crystal	symmetry	case	functional	result	observed
(100)-oriented Ir5Ge3 surface	Pbam, No. 55	-	r2SCAN	work function φ 4.7 eV	-
Sm2RhSi	Amm2	-	r2SCAN	E_f -0.8 eV per atom	-
HfNTe	C2/c, No. 15	-	HSEsol	computed Eg^dir 1.43 eV; computed band-gap energy (incl. SOC) 0.59 eV; volumetric mass density 8.54 g/cc; energy above the lowest-energy combination of other phases 70 meV atom⁻¹	-
ThCo5	P6/mmm	no spin	r2SCAN	E_f 0.2 eV per atom	ThCo5 (P6/mmm): formation enthalpy = -102 kJ/mol, or -0.1762 eV/atom (high-temperature direct synthesis calorimetry)